NiClI [R3m, #160], free-standing 2D crystal, number of layers: 1 by revPBE => max. atomic spin moment m_s 1.366 Bohr magnetons
Ba2ZrNbO6 [P4/mmm, #123], F replacing O (next to 2 Nb), site fraction 1/24 by DFT-r2SCAN => electronic density of states near the Fermi level (within about 0.4 eV) 0.231 states/eV per atom
Hf4P2Se3SCl2, free-standing 2D crystal by DFT-PBEsol (remark: doubtful) => electron affinity (EA) 5.1 eV
silica (010) [Cc, #9], 4.4 Å thick layer by DFT (LDA) => electron affinity (EA) 3.1 eV; vs observed: SiO2 (phase not stated): electron affinity = 0.9 eV
W2GeSi3 [Amm2], (010) surface, 6.9 Å film by DFT-PBEsol => E_surf 2.3 J m-2
PdSeS [P21/c] by DFT-PBEsol => volume per atom 20 Å³ per atom
wurtzite aluminum arsenide [P63mc, #186], neutral native As interstitial, supercell size: 48 atoms by PBE+D3(BJ) => net magnetic moment of the simulation cell (spin only) 1 Bohr magnetons, max. atomic spin moment m_s 0.138 Bohr magnetons
TiVO4 [Pmn21], (100) surface, 5.8 Å film by DFT-r2SCAN => magnetic moment per atom 0.2 μ_B/atom
MgHg2 [I4/mmm, #139] by MACE-MPA-0 (machine-learned potential) => volume per atom 23 Å³ per atom; vs observed: volume = 21.60 Å³/atom (diffraction)
Ga4AlP2As3 (11-20) [R3m, #160], 3.9 Å thick layer by DFT-PBE => calculated band-gap energy 1.8 eV
HfTiC2 (010) [Pmmn, #59], 4.5 Å thick layer by DFT-PBEsol => electronic density of states near the Fermi level (within about 0.2 eV) 0.159 states/eV per atom
Nb, (110) film, about 9 Å thick, with Ag for the outermost Nb by DFT-PBE => work function φ 4.2 eV
Cu2AlInSe4 [I-4] by DFT-PBEsol => volume per atom 23 Å³ per atom
L21 NbRu2Al (110), 6.6 Å thick layer by DFT-PBE => E_surf 2.5 J m-2
Heusler TiRu2Al, Ga replacing Al, site fraction 1/8 by DFT (LDA) => length of lattice vector a 5.984 Å, ⟨d_NN⟩ (dopant site, 8-fold coordination) 2.597 Å, atomic volume change ΔΩ/Ω_0 0.013 %
NiAgIn [P3m1], (11-20) surface, 8.9 Å film by DFT-PBEsol => E_surf 1.0 J m-2
W2Mo [P-3m1], (10-10) surface, 15.4 Å film by PW91 (remark: doubtful: it includes the strain energy of another functional's geometry) => E_surf 3.2 J m-2
2H-WSSe, free-standing 2D crystal, number of layers: 1 by DFT (LDA) (remark: doubtful) => electron affinity (EA) 3.3 eV
cotunnite-type CaH2 [Pnma], Lu substituting for Ca, 1 in 8 by HSEsol => calculated maximum gap around the Fermi energy 3.559 eV, calculated E_gap (HOMO-LUMO) 0.000 eV
In4Ga2Al2SbAs7 [Amm2, #38] by MACE-MPA-0 (machine-learned potential) => formation energy from the elements -0.3 eV per atom
AlFe2Si (110) [Fm-3m, #225], 7.9 Å thick layer by PET-OMat-S (machine-learned potential) => E_surf 2.0 J m-2
ScTlSe2 (11-20) [R-3m, #166], 3.9 Å thick layer by DFT-PBE (remark: doubtful: it includes the strain energy of another functional's geometry) => E_surf 0.3 J m-2
B2NP (11-20) [R3m, #160], 8.7 Å thick layer by DFT-PBEsol => E_surf 0.6 J m-2
indium antimonide (110), 9.4 Å thick layer by DFT-PBE => electron affinity (EA) 3.9 eV; vs observed: electron affinity = 4.59 eV (single crystal, (110) face, photoelectric threshold minus gap)